{"compound": "Mg2SnGeAs4", "space_group": "I-4", "method": "hybrid DFT (HSE06)", "calculated least direct gap [eV]": 1.44}
{"compound": "Ca2Rh12Sb7", "space_group": "P-6", "system": "(11-21) surface", "method": "DFT (r2SCAN)", "surface energy [J/m2]": 1.34}
{"compound": "ZrAuIn", "space_group": "F-43m", "method": "TASK", "calculated excess of the least direct gap over the band gap in TASK [eV]": 0.29}
{"compound": "CaCu3Zn2", "space_group": "P6/mmm", "method": "DFT (r2SCAN)", "density [g/cm³]": 6.41, "energy above competing phases [meV/atom]": 0, "cohesive energy [eV/atom]": 2.98, "states at Fermi level [per eV per atom]": 0.35}
{"compound": "CaHfPt2", "space_group": "P4/mmm", "method": "Meep, on r²SCAN", "wire-grid extinction ratio at 365 nm [dB]": 14.7, "wire-grid transmittance at 365 nm [%]": 66}
{"compound": "Ti3V2Si3", "space_group": "P63/mcm", "method": "DFT (r2SCAN)", "formation energy [eV/atom]": -0.80}
{"compound": "SrCu2Sb2(100) slab", "space_group": "P4/nmm", "method": "r²SCAN+rVV10", "surface energy [J/m2]": 0.81}
{"compound": "ordered Sc0.25Al0.75N", "space_group": "Cm", "system": "temperature: 300, mass of: Al, mass: 69.7", "method": "Boltzmann equation in r²SCAN, with Al's mass set to 69.7", "share of the lattice thermal conductivity that is tunnelling between modes at 300 K by the Boltzmann equation in r2SCAN, with one element's mass changed [%]": 0.00, "share of the heat-carrying phonons' scattering that is by four-phonon collisions at 300 K by the Boltzmann equation in r2SCAN, with one element's mass changed [%]": 2.0, "free path beyond which half of the heat is carried at 300 K by the Boltzmann equation in r2SCAN, with one element's mass changed [nm]": 139.4, "lattice thermal conductivity along a at 300 K by the Boltzmann equation in r2SCAN, with one element's mass changed [W/(m K)]": 68.45, "lattice thermal conductivity along b at 300 K by the Boltzmann equation in r2SCAN, with one element's mass changed [W/(m K)]": 90.71, "lattice thermal conductivity along c at 300 K by the Boltzmann equation in r2SCAN, with one element's mass changed [W/(m K)]": 61.37}
{"compound": "LiNdCl4", "space_group": "I41/a", "method": "r²SCAN+rVV10", "Debye mean of the sound speeds [km/s]": 2.06, "highest sound speed in any direction [km/s]": 4.89, "lowest sound speed in any direction [km/s]": 0.93, "acoustic impedance of a polycrystal [MRayl]": 14.2, "least lattice thermal conductivity at 300 K by Cahill's model [W/(m K)]": 0.51}
{"compound": "BeCdGe2P4", "space_group": "I-4", "method": "DFT (r2SCAN)", "lattice thermal conductivity along a at 300 K by the Boltzmann equation in r2SCAN [W/(m K)]": 21.34, "lattice thermal conductivity along b at 300 K by the Boltzmann equation in r2SCAN [W/(m K)]": 21.34, "lattice thermal conductivity along c at 300 K by the Boltzmann equation in r2SCAN [W/(m K)]": 17.60, "free path beyond which half of the heat is carried at 300 K by the Boltzmann equation in r2SCAN [nm]": 399.4, "mean lattice thermal conductivity with one isotope of each element at 300 K by the Boltzmann equation in r2SCAN [W/(m K)]": 21.74, "share of the heat-carrying phonons' scattering that is by four-phonon collisions at 300 K by the Boltzmann equation in r2SCAN [%]": 6.8}
{"compound": "anti-Th3P4-type La4Sb3", "method": "the Boltzmann equation for a metal (on r²SCAN's electron-phonon coupling, with PBEsol's spin-orbit correction)", "mean free path of electrons at 300 K in r2SCAN, with any correction for spin-orbit coupling [nm]": 1.5, "phonon-limited resistivity at 300 K in r2SCAN, with any correction for spin-orbit coupling [μΩ cm]": 194.07, "resistivity at 300 K of a square wire 8 nm wide in r2SCAN, with any correction for spin-orbit coupling [μΩ cm]": 224.6, "Drude lifetime of the electrons at 300 K in r2SCAN, with any correction for spin-orbit coupling [fs]": 6.2, "ratio of the highest to the lowest resistivity by direction in r2SCAN, with any correction for spin-orbit coupling": 1.00, "phonon-limited resistivity at 300 K along the best direction in r2SCAN, with any correction for spin-orbit coupling [μΩ cm]": 194.07}
{"compound": "SiTeS", "space_group": "Pbcm", "system": "temperature: 600, bands: hse06, carriers: electrons, doping: 19", "method": "strained cells' levels (r²SCAN, without spin-orbit coupling)", "electrons' deformation potential [eV]": 1.8}
{"compound": "Nb2Te", "space_group": "P4/nmm", "method": "DFT (r2SCAN)", "root-mean-square Fermi velocity [10⁵ m/s]": 2.52, "plasma frequency along a [eV]": 2.74, "plasma frequency along b [eV]": 2.74, "plasma frequency along c [eV]": 1.81, "mean plasma frequency within the layers in r2SCAN [eV]": 2.74}
{"compound": "monoclinic GaTe", "space_group": "C2/m", "method": "r²SCAN+rVV10", "volume [Å³/atom]": 30.4, "experiment": "volume 29.94 Å³/atom (diffraction)"}
{"compound": "LiVN2", "space_group": "Pna21", "method": "DFT (r2SCAN)", "lattice thermal conductivity along a at 300 K by the Boltzmann equation in r2SCAN [W/(m K)]": 13.86, "lattice thermal conductivity along b at 300 K by the Boltzmann equation in r2SCAN [W/(m K)]": 15.57, "lattice thermal conductivity along c at 300 K by the Boltzmann equation in r2SCAN [W/(m K)]": 14.95, "free path beyond which half of the heat is carried at 300 K by the Boltzmann equation in r2SCAN [nm]": 49.5, "mean lattice thermal conductivity with one isotope of each element at 300 K by the Boltzmann equation in r2SCAN [W/(m K)]": 14.94, "share of the heat-carrying phonons' scattering that is by four-phonon collisions at 300 K by the Boltzmann equation in r2SCAN [%]": 6.1}
{"compound": "Sc7P3", "space_group": "P63mc", "method": "r²SCAN+rVV10, from the optical spectrum", "plasma energy of the free electrons [eV]": 1.18}